First-principles data

* tricadmium diphosphide (Cd$_3$P$_2$) (No. 148): hybrid DFT (HSE06) computed direct band gap 0.38 eV [experimental value: Cd3P2 (P42/nmc): band gap = 0.5 eV (bulk)]
* Ge$_2$Si (No. 74): DFT (r2SCAN) computed direct band gap 1.16 eV
* Rb3Bi2CuS5 (P2/c): r2SCANh computed direct band gap 1.50 eV, ρ$_{calc}$ 4.66 g cm⁻³, energy above the convex hull of competing phases 37 meV atom⁻¹
* CsAg$_2$F$_5$ (No. 15): hybrid DFT (HSE06) computed direct band gap 2.37 eV
* Zn$_6$Fe$_{10}$S$_{21}$ (No. 1): hybrid DFT (HSE06) computed direct band gap 2.08 eV
* La$_2$CuTi$_2$O$_8$ (No. 7): hybrid DFT (HSE06) computed direct band gap 3.14 eV, ρ$_{calc}$ 5.45 g cm⁻³, energy above the convex hull of competing phases 140 meV atom⁻¹
* GeMoO$_5$ (No. 2): r2SCAN+rVV10 computed direct band gap 0.78 eV
* PdSiS$_3$ (No. 55): hybrid DFT (HSE06) computed direct band gap 2.62 eV
* ScOsO$_4$ (No. 18): hybrid DFT (HSE06) computed direct band gap 1.77 eV
* Nd$_2$Tb$_4$O$_8$(O$_2$) (No. 15): DFT (r2SCAN) (remark: 4f levels left out) computed direct band gap 3.83 eV
* Mn$_2$WO$_5$ (No. 61): r2SCAN+U computed direct band gap 2.55 eV
* LiSr$_2$BrO$_6$ (No. 225): hybrid DFT (HSE06) computed direct band gap 2.76 eV
* TeO2 (Pbcn): hybrid DFT (HSE06) computed direct band gap 4.22 eV [experimental value: TeO2 (alpha-TeO2 (paratellurite), P41212): smallest direct gap = 3.79 eV (powder, diffuse reflectance spectroscopy)]
* Sr-åkermanite (distrontium magnesium disilicate) (No. 113): hybrid DFT (HSE06) computed direct band gap 6.62 eV
* CuCrTiO$_4$ (No. 12): r2SCAN+U computed direct band gap 0.55 eV
* TeSe2 (P3m1): r2SCAN+D4 computed direct band gap 0.32 eV
* MgMn$_2$MoO$_6$ (No. 73): r2SCAN+U computed direct band gap 1.17 eV
* TcSiO4 (Cmmm): hybrid DFT (HSE06) computed direct band gap 2.48 eV
* arsenic(V) chloride (AsCl$_5$) (No. 129): hybrid DFT (HSE06) computed direct band gap 2.60 eV
* Zn$_2$Sn$_2$As$_3$P (No. 5): r2SCAN+rVV10 computed direct band gap 0.58 eV
* Bi$_2$Zn$_2$Mn$_3$In$_4$Te$_8$ (No. 25): hybrid DFT (HSE06) computed direct band gap 0.75 eV
* NdTh$_2$Sb$_3$Te (No. 9): hybrid DFT (HSE06) (remark: 4f levels left out) computed direct band gap 0.52 eV
* ZnBe3WN4 (R3m): DFT (r2SCAN) computed direct band gap 2.05 eV
* MgAl2TeSe3 (R3m): hybrid DFT (HSE06) computed direct band gap 1.98 eV
* Fe$_{17}$Ti$_6$O$_{32}$ (No. 1): r2SCAN+U computed direct band gap 1.09 eV
* GeSiN2S (C2): r2SCAN+rVV10 computed direct band gap 1.80 eV
* ScHfC$_2$N$_5$ (No. 2): r2SCAN+rVV10 computed direct band gap 2.09 eV
* Sr$_2$ZnSiS$_5$ (No. 14): DFT (r2SCAN) computed direct band gap 3.40 eV
* Sr$_2$Mg$_3$O$_5$ (No. 12): DFT (r2SCAN) computed direct band gap 3.98 eV
* Fe$_2$OCl$_4$ (No. 36): r2SCAN+U+rVV10 computed direct band gap 2.21 eV
* V$_9$Si$_8$O$_{23}$F$_4$ (No. 2): hybrid DFT (HSE06) computed direct band gap 3.65 eV
* RbTlGe$_2$Te$_3$ (No. 198): hybrid DFT (HSE06) computed direct band gap 1.77 eV, computed band gap including spin-orbit coupling 1.47 eV